Computed values

[DFT (r2SCAN)] bromellite (BeO): elastic stiffness coefficient c33 = 491 GPa, elastic stiffness coefficient c44 = 147 GPa [observed: C33 494 GPa (bromellite), C44 145 GPa (from X-ray data)]
[rVV10] α-SnS in Pnma: enthalpy of formation = -0.6 eV atom⁻¹ [observed: formation enthalpy -100 kJ/mol (298 K)]
[HSE06+D3] trigonal Mg3Sb2: calculated band-gap energy = 0.6 eV [observed: band gap 0.82 eV (hexagonal)]
[MACE-MPA-0 (a learned potential that was trained on PBE), at its own relaxed structure and not DFT's] alpha-Rh2O3: enthalpy of formation = -0.6 eV atom⁻¹ [observed: Rh2O3 (phase not stated): formation enthalpy -0.794 eV/atom (298 K)]
[r²SCAN+D3] BeBr2 in Ibam: cell parameter a = 5.524 Å, unit-cell edge length b = 10.417 Å, c lattice constant = 5.521 Å [observed: a = 5.569, b = 10.405, c = 5.543 Å (diffraction, on the paper's own axes)]
[DFT (r2SCAN)] NaBrO3 in P213: high-frequency relative permittivity = 2.67
[r²SCAN+D3] ScCu2 in I4/mmm: cell volume per atom = 14 Å³/atom
[G0W0 from PBE] marcasite-type OsSb2, r²SCAN-relaxed geometry: calculated direct band gap = 1.01 eV